formula, symmetry, case, measured, theory, remark, V/N [Å³/atom]
Ti4Ga2GeC, P-3m1, 1 + 1 superlattice, -, GGA-PBEsol, -, 15
zinc-blende mercury(II) selenide, #216, -, volume 28.15 Å³/atom (diffraction), vdW-DF3-opt2, -, 30
TiCo2Cu, #123, -, -, MACE-MPA-0 (machine-learned potential), -, 12
CrFeIr6, #51, 2 + 2 superlattice, -, GGA-PBEsol, not the ground state, 13
LaPtGaN, #129, -, -, BEEF-vdW, -, 18
Cr2As, #225, -, Cr2As (P4/nmm): volume 13.64 Å³/atom (diffraction), PET-OMat-S (machine-learned potential), not the ground state, 16
Ru2BC, #187, 1 + 1 superlattice, -, GGA-PBEsol, -, 10
PtSn4-type IrSn4, -, -, IrSn4 (I41/acd): volume 22.66 Å³/atom (diffraction), PET-MAD-S 1.6 (machine-learned potential), -, 23
Ta4AuGa, I422, -, -, r²SCAN, -, 18
Ti2TaMoCu2, #99, 1 + 1 superlattice, -, EAM (force field), -, 16
Nb2AsP, Cm, -, -, PET-MAD-S 1.6 (machine-learned potential), -, 17
MgZnSbN3, #8, 2 + 2 superlattice, -, GGA-PBEsol, -, 13
Y2Ni2Cu2ZnCd, Pc, 2 + 2 superlattice, -, GGA-PBEsol, -, 17
hafnium(IV) telluride, #186, -, -, SOGGA, -, 28
HfZr3Ti3In, #187, 1 + 1 superlattice, -, GGA-PBEsol, -, 20
M-type LuTaO4, C2/c, -, LuTaO4 (P2/c): volume 11.92 Å³/atom (diffraction), GGA-PBEsol, -, 12
Fe6AlCd, Pm-3, 1 + 1 superlattice, -, MACE-MPA-0 (machine-learned potential), -, 13
FePtNi2, #119, -, -, r²SCAN, -, 12
Mg4RhAu2Ag, #166, -, -, PET-OMat-S (machine-learned potential), -, 17
Ca2Pd2Al2SiGe, #6, 2 + 2 superlattice, -, r²SCAN, -, 21
Nb2NiPt, #10, 4 + 4 superlattice, -, r²SCAN, -, 15
TaNi2Al, #225, -, -, r²SCAN, -, 13
Ge2HfZrO6, #7, 2 + 2 superlattice, -, GGA-PBEsol, -, 14
Ta6RhSb, #200, 1 + 1 superlattice, -, MACE-MPA-0 (machine-learned potential), -, 18
Mg4Co2Zn3Cd3, R-3m, 2 + 2 superlattice, -, r²SCAN, doubtful, 18
NbCrB3, #12, 2 + 2 superlattice, -, GGA-PBEsol, -, 9
Co4Fe2AlGa, P4/mmm, 1 + 1 superlattice, -, GGA-PBEsol, -, 11
LaFeGe, #129, -, -, r2SCAN+rVV10, -, 20
LaCuAuGe2, #119, -, -, HSE, -, 20
A15 Mo3Pt, -, -, volume 15.50 Å³/atom (diffraction), GGA-PBEsol, -, 15
SrMg2Sn2, #139, -, -, GGA-PBEsol, -, 28
platinum(IV) selenide, #205, -, PtSe2 (P-3m1): volume 20.18 Å³/atom (diffraction), r²SCAN, -, 20